DFT results

compound, symmetry, case, theory, remark, result, experimental value
tetragonal EuOI, "P4/nmm, #129", -, rVV10, -, density of states within about 0.2 eV of the Fermi level 1.943 states/eV per atom; spin polarisation near the Fermi level 96.69 %; largest spin moment on one atom 6.062 μB, -
orthorhombic Ba₂VO₃H, "Immm, #71", -, TM, -, largest spin moment on one atom 1.612 μB, -
cubic YFeNi₄, "F4̄3m, #216", -, DFT-r2SCAN, -, density of states within about 0.2 eV of the Fermi level 0.886 states/eV per atom; spin polarisation near the Fermi level -76.00 %; largest spin moment on one atom 3.307 μB, -
hexagonal SrNiO₃, -, -, GW (G0W0@HSE06), -, onset of strong absorption (10 per μm) 4.427 eV; reflectance at 589 nm 16.40 %; refractive index at 589 nm 2.361; extinction coefficient at 589 nm 0.000; refractive index at 193 nm 1.177; extinction coefficient at 193 nm 1.449, -
Al2V3Mo2, R-3m, -, DFT-r2SCAN, -, density 6.543 g/cm³; mean distance to the nearest neighbour 2.560 Å; lattice constant a 4.358 Å; lattice constant c 18.45 Å; mean distance from the Al site to its 14 nearest neighbours 2.833 Å, -
orthorhombic Rb₂GeClBr₃, "Immm, #71", -, DFT-r2SCAN, doubtful, reflectance at 589 nm 14.67 %; extinction coefficient at 589 nm 0.392, -
cubic BeSrCaFeO₆, "F4̄3m, #216", -, DFT-r2SCAN, -, net moment 0.40 μB per atom, -
tetragonal SnMg₄O₅, "I4/mmm, #139", -, DFT-PBEsol, -, volume 11.2 Å³ per atom, -
tetragonal CrCu₂, "I4/mmm, #139", -, DFT-HSE06, not the ground state; doubtful, volume 11.6 Å³ per atom, -
Rb3NbO4, I-42m, -, DFT (LDA), -, mean electron mass 0.55 electron masses, -
monoclinic LaLu₂Ni₄Zn₂, "C2/m, #12", -, DFT-r2SCAN, -, mean distance from the Lu site to its 13 nearest neighbours 3.047 Å, -
tetragonal SiTe₂, "I4/mcm, #140", under 1.5 GPa pressure, BEEF-vdW, -, volume 26.2 Å³ per atom, -
tetragonal TaPdHg₂, "P4/mmm, #123", using the ZrPdHg₂ cell parameters, AM05, doubtful, mean Fermi velocity 3.263 10⁵ m/s, -
C4H8N10O8, P-1, "+3% biaxial strain in the (001) plane, other dimensions held", rVV10, -, calculated smallest direct gap 2.610 eV, -
tetragonal Sc₂InAlN₄, "P4mm, #99", -, DFT-PBEsol, doubtful: the gap is so narrow that the bands may be inverted, mean electron mass 0.25 electron masses, -
tetragonal Y₂SeO₆, "I4̄2m, #121", (110) in-plane biaxial strain of -3%, DFT-r2SCAN, -, "energy relative to the unstrained cell 21.71 meV/atom; mean in-plane stress, positive in tension -8.531 GPa", -
rock-salt LuBi, -, -1.5% strain applied along the [001] axis, PET-OMAD-S (machine-learned potential), -, volume 29.6 Å³ per atom, -
Y₃Al₅O₁₂ garnet, -, -, SevenNet-0 (machine-learned potential), without LO-TO splitting, top optical phonon 827 cm⁻¹, "highest zone-centre phonon 857 cm⁻¹ (garnet, powder, 300 K, Raman spectroscopy)"
tetragonal Hf₄NbC₄, "I4/m, #87", (001) in-plane biaxial strain of -2%, DFT-r2SCAN, -, lattice constant a 7.111 Å; lattice constant c 4.682 Å; density 11.99 g/cm³; mean distance to the nearest neighbour 2.179 Å; shortest distance from Hf to its first shell of neighbours 2.174 Å; longest distance from Hf to its first shell of neighbours 2.343 Å, -
trigonal Nb₅WC₃N₃, "P3m1, #156", (101̄0) in-plane biaxial strain of -2.25%, DFT-PBEsol, -, "density of states within about 0.4 eV of the Fermi level 0.366 states/eV per atom; energy relative to the unstrained cell 25.68 meV/atom; mean in-plane stress, positive in tension -17.23 GPa", -
tetragonal SnPtS₄, "P4̄m2, #115", "uniaxial ε_[001] = +3%, ε⊥ = 0", MACE-MPA-0 (machine-learned potential), -, "energy relative to the unstrained cell 4.468 meV/atom; uniaxial stress, positive in tension 2.051 GPa", -
trigonal Ti₃VSe₃Te₅, "P3m1, #156", -, PBEsol+DMFT, -, largest lasting moment of a d shell in the paramagnet 0.810 μB; largest instantaneous moment of a d shell 2.010 μB; mass enhancement of the quasiparticles 1.602, -
monoclinic Ba₂BiTaO₆, "C2/m, #12", "ε_biax = +3% in the (010) plane, all other strains zero", DFT-HSE06, -, mean distance to the nearest neighbour 2.212 Å; shortest distance from Ba to its first shell of neighbours 2.818 Å; longest distance from Ba to its first shell of neighbours 2.953 Å, -
orthorhombic Nb₂TiN₃, "Immm, #71", -, DFT (LDA), -, density of states within about 0.2 eV of the Fermi level 0.437 states/eV per atom, -
rhombohedral Fe₃In₂, "R3̄m, #166", -, DFT-PBEsol, -, density of states within about 0.2 eV of the Fermi level 0.895 states/eV per atom; spin polarisation near the Fermi level -50.48 %; largest spin moment on one atom 2.033 μB, -
triclinic Cd₂Mn₂SSe₃, "P1, #1", "uniaxial ε_[001] = +2.4%, ε⊥ = 0", DFT-r2SCAN, -, "hole mass (harmonic mean over directions) 0.682 m_e; largest spin moment on one atom 4.411 μB; energy relative to the unstrained cell 3.441 meV/atom; uniaxial stress, positive in tension 1.756 GPa", -
tetragonal AgIn₆Sn, "P4/mmm, #123", -, DFT (LDA), doubtful, density of states within about 0.2 eV of the Fermi level 0.477 states/eV per atom, -
chalcopyrite CdGeP2, I-42d, +4.5% biaxial strain in the (001) plane, DFT (LDA), -, "energy relative to the unstrained cell 25.00 meV/atom; mean in-plane stress, positive in tension 3.874 GPa", -
trigonal CoAg₄Cu₃, "P3m1, #156", (101̄0) in-plane biaxial strain of -0.75%, DFT-r2SCAN, -, volume 14.5 Å³ per atom, -
tetragonal Sn₃Te, "P4/mmm, #123", -, PBEsol+D3(BJ), -, volume 27.9 Å³ per atom, -
monoclinic AgCuZn₄, "C2/m, #12", -, rev-vdW-DF2, -, calculated band gap 0.00 eV, -
tetragonal Mn₂Pd₃Al, "P4mm, #99", ferromagnetic order, DFT-PBEsol, -, net moment 1.30 μB per atom, -